{"compound": "cubic SCl4", "space_group": "I-43m", "method": "DFT-r2SCAN", "volume [Å³/atom]": 27.9}
{"compound": "cubic intermetallic ScGa", "space_group": "Pm-3m", "method": "DFT-r2SCAN", "volume [Å³/atom]": 18.6, "experiment": "ScGa (Cmcm): volume 19.98 Å³/atom (diffraction)"}
{"compound": "rhombohedral Ge3C8F6", "space_group": "R3", "method": "r2SCAN+rVV10", "volume [Å³/atom]": 15.1}
{"compound": "orthorhombic silver cadmium tin selenide (Ag2CdSnSe4)", "space_group": "Pmn21", "method": "r2SCAN+rVV10", "volume [Å³/atom]": 27.5}
{"compound": "cubic intermetallic ScRuZn6", "space_group": "Fm-3m", "method": "DFT-PBE", "volume [Å³/atom]": 15.1}
{"compound": "orthorhombic cesium barium iodide (Cs2BaI4)", "space_group": "Imma", "system": "no spin", "method": "DFT-PBE", "volume [Å³/atom]": 67.2}
{"compound": "defect chalcopyrite Ga2ZnS4", "method": "DFT-PBE", "volume [Å³/atom]": 21.6}
{"compound": "Sr3BN3", "space_group": "P4/mmm", "method": "DFT-r2SCAN", "volume [Å³/atom]": 17.5}
{"compound": "orthorhombic rubidium lithium vanadium sulfide (Rb2LiVS4)", "space_group": "Fddd", "method": "DFT-PBE", "volume [Å³/atom]": 29.3, "experiment": "volume 27.53 Å³/atom (diffraction)"}
{"compound": "RbMnO2", "space_group": "Cmcm", "method": "r2SCAN+rVV10", "volume [Å³/atom]": 18.6}
{"compound": "tetragonal intermetallic Eu2Pd5Cu", "space_group": "P4/mmm", "method": "DFT-r2SCAN", "volume [Å³/atom]": 17.6}
{"compound": "tetragonal intermetallic Ta2Ni3", "space_group": "I4/mmm", "method": "DFT-r2SCAN", "volume [Å³/atom]": 13.5}